Q: What does optB88-vdW give for Ge3Si5Ti4 (Cm)?
A: The N(E) within ~0.4 eV of E_F is 0.322 states/eV per atom.

Task: estimate the DFT-PBEsol result for MgPbSn2Te4 (Imma) (Imma order with 62% unlike pairs).
Answer: energy relative to the P2/m ordering 1.556 meV per atom

Task: estimate the PET-OMat-S (machine-learned potential) result for Al2CS (P-4m2).
Answer: average volume per atom 15 Å³/atom

Task: estimate the MACE-MPA-0 (machine-learned potential) result for Zr3Ni4 (I4/mmm) (remark: without LO-TO splitting).
Answer: ω_max(Γ) 178 cm-1

Q: What does DFT-r2SCAN give for NbO5Ta (Pm) (at a pressure of 2.5 GPa)?
A: The calculated direct band gap is 2.948 eV.

Q: What does SevenNet-l3i5 (machine-learned potential) give for CuGdO2 (P6_3/mmc)?
A: The elastic modulus C44 is 12.56 GPa, the ν_H is 0.378, the polycrystalline P-wave velocity is 4.840 km s⁻¹, the v_t (polycrystal) is 2.144 km s⁻¹ and the θ_D from the mean sound velocity is 283.9 K.

Q: What does DFT-r2SCAN give for CoHf2Zr (Cmc2_1) (ε_[100] = -2.4%, uniaxial)?
A: The a-axis length is 3.120 angstrom, the unit cell dimension b is 10.78 angstrom, the c-axis length is 9.104 angstrom, the theoretical density is 11.00 g/cc, the average nearest-neighbour interatomic distance is 2.560 angstrom and the shortest Zr–neighbor distance in the first coordination shell is 2.559 angstrom.

Q: What does DFT-PBEsol give for Co3Fe3Mn (Fmm2) (ε_[010] = +2.4%, uniaxial)?
A: The N(E) within ~0.2 eV of E_F is 1.137 states/eV per atom, the spin polarization P close to the Fermi level is -19.58 %, the largest single-site spin moment (m_max) is 2.603 μB, the strain energy is 5.365 meV per atom and the σ_uniaxial (tensile > 0) is 6.947 GPa.

Q: What does HSE06+BSE give for O2Sr (Pnma) ((010) in-plane biaxial strain of +1.5%)?
A: The exciton binding energy (lowest direct state) is 2.767 eV.

Task: estimate the DFT-r2SCAN result for Ag2Ni2W (C2/m) ((001) in-plane biaxial strain of -3%, no out-of-plane cell relaxation).
Answer: average nearest-neighbour interatomic distance 2.472 angstrom, shortest W–neighbor distance in the first coordination shell 2.429 angstrom and maximum first-shell bond length around tungsten 3.026 angstrom

Task: estimate the DFT-r2SCAN result for Mg7O8Zn (R-3m).
Answer: effective mass of electrons 0.52 m_e

Task: estimate the DFT-PBEsol result for InO7ScSi2 (Imma) ((001) in-plane biaxial strain of -2%).
Answer: calculated direct band gap 3.430 eV

Q: What does GFN1-xTB (tight binding) give for Br8CdCu4Hg (Amm2)?
A: The lowest zone-centre optic mode frequency (negative when imaginary) is 30.00 cm-1.

Q: What does PBEsol+SOC give for Co4CuIn5 (P4/mmm)?
A: The N(E) within ~0.2 eV of E_F is 0.568 states/eV per atom, the largest single-site spin moment (m_max) is 0.532 μB and the largest orbital moment magnitude on any atom is 0.043 μB.

Task: estimate the DFT-r2SCAN result for V2MoO8 (Cmm2) (-1% biaxial strain in the (010) plane).
Answer: direction-averaged hole mass m_h (harmonic mean) 1.888 m_e, strain energy 1.869 meV per atom and average in-plane stress (tensile positive) -2.000 GPa

Q: What does r2SCAN+SOC give for Ag2AlPd4Zn (P4/mmm)?
A: The average volume per atom is 15 Å³/atom.

Task: estimate the DFT (LDA) result for Br (Cmce).
Answer: calculated direct band gap 1.245 eV

Q: What does EAM (force field) give for Ag3Cu5 (P2/m) ((001) in-plane biaxial strain of -1.5%)?
A: The strain energy is 0.868 meV per atom and the average in-plane stress (tensile positive) is -0.722 GPa.

Q: What does r2SCAN+rVV10 give for Nb2ReTe8W (Pmm2)?
A: The ΔH_f is -0.2 eV per atom.

Task: estimate the mBEEF result for BiGe2SbSe6 (Cm) (remark: doubtful: it includes the strain energy of another functional's geometry).
Answer: ΔH_f -0.1 eV per atom

Q: What does rMS-RPBEl give for FeLa2O4 (I4/mmm)?
A: The magnetic moment per atom is 0.5 μB/atom.

Q: What does MACE-MPA-0 (machine-learned potential) give for Mn2SSe (I41/amd) (remark: not the ground state)?
A: The ΔH_f is -0.4 eV per atom.

Q: What does DFT-PBEsol give for CrF6Ti (R-3)?
A: The magnetic moment per atom is 0.5 μB/atom.

Q: What does DFT-PBEsol give for Mg2ZrPbO6 (R3) (+3% biaxial strain in the (0001) plane, other dimensions held)?
A: The calculated energy band gap is 2.0 eV.

Task: estimate the DFT-PBEsol result for HfZrTi2As2 (Cmcm).
Answer: ΔH_f -1.0 eV per atom

Q: What does DFT-r2SCAN give for Cd5S8Zn3 (Pm)?
A: The average volume per atom is 23 Å³/atom.

Task: estimate the optB88-vdW result for Ag2GePbS3Se (P2_1).
Answer: calculated direct band gap 1.007 eV

Task: estimate the DFT-r2SCAN result for CdHg2S2Se (R3m) ((0001) in-plane biaxial strain of -2.25%) (remark: doubtful: the gap is so narrow that the bands may be crossed or inverted).
Answer: calculated energy band gap 0.0 eV

Task: estimate the HSE06+D3(BJ) result for C4H12Cl2CuN20 (P4nc).
Answer: calculated energy band gap 3.7 eV

Q: What does DFT-HSE06 give for BiLa3Sb3Y (Amm2)?
A: The calculated energy band gap is 0.0 eV.

Q: What does DFT-HSE06 give for kesterite Cu2Se4SnZn (I-4) (ε_[100] = -2%, uniaxial)?
A: The calculated energy band gap is 0.8 eV.
In experiments on unstrained Cu2Se4SnZn (tetragonal (kesterite or stannite), I-4), the band gap is 0.95 eV (300 K, spectroscopic ellipsometry).

Task: estimate the DFT-r2SCAN result for Bi2Cu2O4SSeSn (Cmcm).
Answer: theoretical density 8.406 g/cc, average nearest-neighbour interatomic distance 2.320 angstrom, a-axis length 5.328 angstrom, unit cell dimension b 23.38 angstrom, c-axis length 5.320 angstrom and ⟨d_NN⟩ (Sn site, 8-fold coordination) 2.258 angstrom